DFT results

hybrid DFT (HSE06) predicts that ZnGa2SnAs4 [#121] has a computed E_gap of 1.03 eV.
HSE06+D3 predicts that NaBeP [#194] has a computed E_gap of 2.18 eV.
hybrid DFT (HSE06) predicts that AlTa3S6 [#182] has a computed E_gap of 0.20 eV.
DD-r2SCANH gives norbergite-type Al3BO6 a computed E_gap of 9.72 eV.
hybrid DFT (HSE06) predicts that Tl4SrPbTi2S8 [#3] has a computed E_gap of 2.43 eV.
hybrid DFT (HSE06) gives SrTmInO4 [#26] (remark: 4f levels left out) a computed E_gap of 4.51 eV.
hybrid DFT (HSE06) predicts that RbSi3As3 [#31] has a computed E_gap of 1.41 eV.
DFT (r2SCAN) gives MgSn2S4 [#227] a computed E_gap of 0.00 eV.
hybrid DFT (HSE06) predicts that TaON [#109] has a computed E_gap of 2.63 eV. As measured, TaON (P21/c) has a band gap of 2.5 eV (approximate value).
DFT (r2SCAN) gives Mg3N2 [#12] a computed E_gap of 1.25 eV. Experimentally, Mg3N2 (Ia-3) has a band gap of 2.8 eV.
DFT (r2SCAN) predicts that Sc6Al2N [#225] has a computed E_gap of 0.00 eV.
hybrid DFT (HSE06) gives Cu2HgTiSe4 [#111] a computed E_gap of 1.83 eV.
DFT (r2SCAN) predicts that HfZr3N4 [P3m1] has a computed E_gap of 0.00 eV.
DFT (r2SCAN) gives Sc6Ni7Ga16 [#225] a computed E_gap of 0.00 eV.
hybrid DFT (HSE06) gives TlBiSe4 [P4/nbm] (remark: without spin-orbit coupling) a computed E_gap of 0.27 eV.
DD-r2SCANH with spin-orbit coupling gives zincblende MgSe a computed E_gap of 4.48 eV. Measurements on MgSe (F-43m) find a band gap of 4.0 eV (zincblende).
DFT (r2SCAN) gives LaPtSb [#186] a computed E_gap of 0.00 eV.
G0W0 with spin-orbit coupling predicts that LiBiO3 [#148] has a computed E_gap of 2.96 eV. When LiBiO3 (Pccn) is measured, the optical gap is 1.7 eV (diffuse reflectance).
hybrid DFT (HSE06) gives ferruccite (NaBF4) a computed E_gap of 10.37 eV.
DFT (r2SCAN) predicts that Ga2VO4 [#74] has a computed E_gap of 0.00 eV.
r2SCANh gives VSbO4 [I41md] a computed E_gap of 1.45 eV.
hybrid DFT (HSE06) gives BaZnBr4 [Pnna] a computed E_gap of 5.09 eV.
hybrid DFT (HSE06) predicts that Gd2Mo4O15 [#2] has a computed E_gap of 3.81 eV.
DD-RSH-CAM with spin-orbit coupling gives sulvanite-type Cu3TaSe4 a computed E_gap of 2.78 eV. As measured, Cu3TaSe4 (P-43m) has a band gap of 2.36 eV (powder, optical measurement).